Computed values

Ca1 H1 Mn1 P1 (space group P6₃mc, no. 186) was studied in LDA (remark: not the ground state; doubtful), where its formation energy per atom equals -0.63 eV atom⁻¹.
Al2 S1 Se2 (space group I4₁md, no. 109) (uniaxially strained by -1.2% along [110]) was studied in HSE, where its electron effective mass equals 0.42 m_e.
Ge3 Sc2 Se2 Te4 (space group R3m, no. 160) was studied in LDA (remark: doubtful: it includes the strain energy of another functional's geometry), where its formation energy per atom equals -0.63 eV atom⁻¹.
Ag5NO4Se (space group P4/nmm) was studied in GGA-PBEsol, where its density of states within about 0.4 eV of the Fermi energy equals 0.079 states/eV per atom.
Within GGA-PBEsol, InWN3 (space group Pmc21) is found to have a threshold energy for strong absorption (10 per micrometer) of 1.858 eV, a reflectance at 589 nm of 43.67 %, a 589 nm refractive index of 4.644, an Im(ñ) at 589 nm of 1.060, a 193 nm refractive index of 2.181 and an Im(ñ) at 193 nm of 1.879.
Hf3Ta2N5 (space group C2/m) was studied in rev-vdW-DF2 (remark: doubtful: it includes the strain energy of another functional's geometry), where its formation energy per atom equals -1.60 eV atom⁻¹.
Ba2 Ca1 O3 (space group P-3m1, no. 164) was studied in SevenNet-0+D3(BJ) (machine-learned potential), where its formation energy per atom equals -2.74 eV atom⁻¹.
Within CAM-B3LYP, stannite Ag₂ZnSiSe₄ (space group I-42m, no. 121) is found to have a calculated band gap E_g of 3.99 eV.
MnP-type PdSi (space group Pnma) (at 3 GPa) was studied in GGA-PBEsol, where its cell volume per atom equals 14.3 Å³ per atom. Experimentally, PdSi (Pnma) at ambient pressure has a volume of 14.65 Å³/atom (diffraction).
Within r²SCAN, Au1 Ge1 Y1 Zn2 (space group I4mm, no. 107) (same cell size and shape as CaAuZn₂Ge) is found to have a density of states within about 0.2 eV of the Fermi energy of 0.339 states/eV per atom.
Within HSE, F1 H1 La2 Se2 (space group P-6m2, no. 187) is found to have a Debye temperature from elastic constants of 339.5 K.
P1 Rb1 Zn1 (space group P-6m2, no. 187) was studied in GGA-PBEsol (remark: without LO-TO splitting), where its highest Γ-point phonon frequency equals 319 cm-1.
Within vdW-DF2, Au3 C6 Li1 N6 Pd1 (space group P312, no. 149) (remark: doubtful: it includes the strain energy of another functional's geometry) is found to have a formation energy per atom of 0.14 eV atom⁻¹.
Hg1 Mg2 Sn2 Te5 (space group Cm, no. 8) was studied in HSE, where its calculated band gap E_g equals 0.00 eV.
Hf2 S1 Se5 Sn1 (space group P3m1, no. 156) ((0001) biaxial strain, ε = +2%) was studied in MGGAC, where its electron effective mass equals 0.50 m_e.
Within PET-OMat-S (machine-learned potential), Ag1 Co1 O6 Y2 (space group R-3, no. 148) is found to have an elastic tensor component C44 of 15.80 GPa, a Hill-averaged Poisson ratio of 0.386, a polycrystalline longitudinal sound velocity of 4.699 km/s, a polycrystalline shear wave velocity of 2.022 km/s and a Debye temperature from elastic constants of 296.1 K.
Se5 Sn3 Te1 (space group Cm, no. 8) was studied in rev-vdW-DF2, where its formation energy per atom equals -0.13 eV atom⁻¹.
Al4 Mn1 Rh2 (space group P4/mmm, no. 123) (same cell size and shape as MnRh₂Cd₄) was studied in MACE-MPA-0 (machine-learned potential), where its elastic tensor component C44 equals 40.57 GPa, its Hill-averaged Poisson ratio equals 0.106, its polycrystalline longitudinal sound velocity equals 3.897 km/s, its polycrystalline shear wave velocity equals 2.587 km/s and its Debye temperature from elastic constants equals 314.9 K.
C8H10P2 (space group P21/c) (at 2 GPa) was studied in r2SCAN+D3(BJ) (remark: doubtful), where its electron effective mass equals 1.56 m_e.
Al2 Ge3 Zr5 (space group R-3m, no. 166) was studied in r2SCAN+D3(BJ)-ATM, where its formation energy per atom equals -0.52 eV atom⁻¹.
As1 Cs1 H4 (space group C2, no. 5) was studied in HSE (remark: doubtful: it includes the strain energy of another functional's geometry), where its formation energy per atom equals 0.01 eV atom⁻¹.
Be4 Hg1 S2 Te3 (space group R3m, no. 160) was studied in GGA-PBEsol, where its cell volume per atom equals 20.8 Å³ per atom.
Within GGA-PBEsol, Ag1 Au2 In1 Pd1 (space group P3m1, no. 156) (same cell size and shape as CoPdAu₂In) is found to have a calculated band gap E_g of 0.00 eV.
Mo1 Ta4 (space group I4/m, no. 87) was studied in SCAN, where its density of states within about 0.2 eV of the Fermi energy equals 1.049 states/eV per atom.